{"formula": "Sr3MgPtO6", "sg": "R-3c", "case": "-1.6% uniaxial strain along [1-100]", "xc": "DFT (PBE)", "remark": "doubtful", "conduction-band effective mass [m_e]": 5.14}
{"formula": "ZrSiO4", "sg": "P2/c", "xc": "DFT (PBE)", "lowest zone-center optical phonon frequency (negative if imaginary) [1/cm]": -103.2}
{"formula": "BiInS2Te", "sg": "Imm2", "xc": "PET-OMat-S (machine-learned potential)", "average volume per atom [Å^3/atom]": 38.8}
{"formula": "Sb2TeSe", "sg": "P3m1", "xc": "DFT (r2SCAN)", "remark": "doubtful: the gap is so narrow that the bands may be crossed or inverted", "calculated smallest valence-to-conduction band gap at the same k-point [eV]": 0.154}
{"formula": "alpha-titanium", "sg": "P6_3/mmc", "case": "+1.6% biaxial strain in the (0001) plane", "xc": "PET-MAD-S 1.6 (machine-learned potential)", "remark": "without LO-TO splitting", "highest phonon wavenumber at q = 0 (without LO–TO splitting) [1/cm]": 196}
{"formula": "1T-tantalum disulphide", "xc": "PBE+D3(BJ)", "enthalpy of formation [eV/atom]": -1.15, "experimental value": "TaS2 (phase not stated): formation enthalpy -84.6 kcal/mol (298 K)"}
{"formula": "GaAlN2", "sg": "R3m", "xc": "PET-OMAD-S (machine-learned potential)", "enthalpy of formation [eV/atom]": -1.04}
{"formula": "InGaSb2", "sg": "Cm", "case": "P1 order", "xc": "PBE+D3", "remark": "doubtful: it includes the strain energy of another functional's geometry", "enthalpy of formation [eV/atom]": -0.13}
{"formula": "BiSbTe3", "sg": "P2/m", "case": "+1% uniaxial strain along [010]", "xc": "PBE+D3", "average volume per atom [Å^3/atom]": 34.5}
{"formula": "ZnSe", "sg": "Fm-3m", "xc": "revPBE", "average volume per atom [Å^3/atom]": 19.8, "experimental value": "ZnSe (F-43m): volume 22.76 Å³/atom (diffraction)"}
{"formula": "FePdCo2", "sg": "P4/mmm", "xc": "DFT (PBEsol)", "remark": "doubtful", "mean carrier speed at the Fermi energy [10⁵ m/s]": 3.205}
{"formula": "CaMgCuO3", "sg": "Imm2", "case": "at 8 GPa", "xc": "RPBE+D3", "density of states within about 0.2 eV of the Fermi energy [states/eV per atom]": 0.116}